Simulation summary

PtMn₃ [P4̄m2, No. 115], +4.5% biaxial strain in (100), no Poisson relaxation
functional: PBEsol+DMFT
calculated band gap: 0.0 eV
experimental value: unstrained PtMn3 (cubic L1_2, Pm-3m): band gap = 0 eV (metallic, no gap)

CrPtPd6 [P4/mmm]
functional: HSE06
N(E) within ~0.2 eV of EF: 0.702 states/eV per atom
electron spin polarization in an energy window around EF: 57.52 %
largest local spin magnetic moment μ_spin: 3.680 μB

C₄N₅Se₃ [P1̄, No. 2]
functional: vdW-DF2
N(E) within ~0.4 eV of EF: 0.190 states/eV per atom

PdLi₂Sr [Cmcm, No. 63]
functional: PBEsol
N(E) within ~0.2 eV of EF: 0.384 states/eV per atom
shear modulus (VRH average): 13.89 GPa
Young's modulus (Voigt–Reuss–Hill average): 35.82 GPa
VRH Poisson's ratio: 0.289
longitudinal sound speed in the polycrystalline material: 3.514 km/s
polycrystalline transverse sound velocity: 1.914 km/s

Ba₄SbBr₅ [C2/m, No. 12]
functional: DD-RSH-CAM+SOC
calculated band gap: 3.1 eV

Cr2FeGa [F-43m]
functional: PET-OMat-S (machine-learned potential)
bulk modulus: 138 GPa

Co₄Nb₃TaP₄ [Pm, No. 6], [100]–[001] shear strain: +6.75%
functional: PBEsol
strain energy per atom: 24.14 meV per atom
shear stress τ: 9.282 GPa

In₂RhV₅ [P4̄m2, No. 115]
functional: r²SCAN
volume: 15 Å^3/atom

La3LuBiSb3 [Amm2]
functional: GAM
E_form: -0.7 eV per atom

CoZr4N5 [I4/m], spins alternating (110) planes
functional: r²SCAN
mass per unit volume: 7.019 g/cm³
average nearest-neighbor distance ⟨dNN⟩: 2.233 angstrom

Sn₂Ge₃S₂Se₃ [R3m, No. 160]
functional: HSE06
calculated minimum vertical band gap: 0.566 eV

GaCoMoC [P6̄m2, No. 187]
functional: HSE06
shear modulus (VRH average): 105.6 GPa
Young's modulus (Voigt–Reuss–Hill average): 272.2 GPa
total energy with respect to the P3̄m1 structure: 32.49 meV per atom
VRH Poisson's ratio: 0.289
longitudinal sound speed in the polycrystalline material: 6.485 km/s
polycrystalline transverse sound velocity: 3.533 km/s

copper(II) chloride, 2D sheet, uniaxial ΔL/L0 = +2.4% along the in-plane direction orthogonal to a shortest lattice vector
functional: HSE03
largest local spin magnetic moment μ_spin: 0.617 μB

Fe4CoIn2 [R-3m]
functional: PBEsol
N(E) within ~0.2 eV of EF: 0.656 states/eV per atom
electron spin polarization in an energy window around EF: -18.96 %
largest local spin magnetic moment μ_spin: 2.429 μB

MoRe₂Te₆ [C2/m, No. 12]
functional: SCAN
N(E) within ~0.2 eV of EF: 0.573 states/eV per atom

In₅BSb₆ [C222, No. 21]
functional: PET-MAD-S 1.6 (machine-learned potential)
shear modulus (VRH average): 24.60 GPa
Young's modulus (Voigt–Reuss–Hill average): 63.05 GPa
VRH Poisson's ratio: 0.281
empirical Vickers hardness estimate: 3.715 GPa
longitudinal sound speed in the polycrystalline material: 3.734 km/s
polycrystalline transverse sound velocity: 2.060 km/s

Ni₂Cu₂TeO₆ [C2/m, No. 12]
functional: r²SCAN
N(E) within ~0.4 eV of EF: 0.224 states/eV per atom
electron spin polarization in an energy window around EF: 23.29 %
largest local spin magnetic moment μ_spin: 1.628 μB

Y3Ru2In [P4/mmm]
functional: TM
volume: 22 Å^3/atom

TaLaN₂O [Fmmm, No. 69]
functional: SCAN
calculated minimum vertical band gap: 1.051 eV
experimental value: TaLaN2O (alloy, Imma): band gap = 2.0 eV (optical measurement)

Al₈IrCu₃ [Pm3̄m, No. 221]
functional: PET-OMat-S (machine-learned potential)
E_form: -0.3 eV per atom

GaPbBi2 [Fm-3m]
functional: PBEsol
remark: without LO-TO splitting
maximum zone-center phonon frequency (no LO-TO splitting): 75 1/cm

C₁₂H₂₄MnN₆O₂S₄ [P2₁/c, No. 14], at 4 GPa
functional: PBEsol+SOC
calculated band gap: 1.5 eV

Cs2NaVI6 [P-3m1], +3% shear strain between [1-100] and [0001]
functional: LDA
magnetization M: 0.2 μB per atom

CrCo2Sn [Fm-3m]
functional: r²SCAN
elastic constant C12: 147.3 GPa
elastic constant C44: 128.1 GPa
largest local spin magnetic moment μ_spin: 2.560 μB
VRH Poisson's ratio: 0.288
longitudinal sound speed in the polycrystalline material: 5.783 km/s
polycrystalline transverse sound velocity: 3.157 km/s